{"formula": "In4Te3", "sg": "Pnnm", "measured": "band gap 0.48 eV", "xc": "HSE06+D3", "computed least direct gap [eV]": 0.50}
{"formula": "CrP4", "sg": "C2/c", "xc": "r²SCAN", "computed least direct gap [eV]": 0.38}
{"formula": "BaSn2S5", "sg": "Pccn", "case": "on the r2SCAN+rVV10 structure", "xc": "G0W0@HSE06", "computed least direct gap [eV]": 3.04}
{"formula": "Tl2CeP2S7", "sg": "P21/c", "case": "on the r2SCAN+rVV10 structure", "xc": "B3LYP", "computed least direct gap [eV]": 3.52}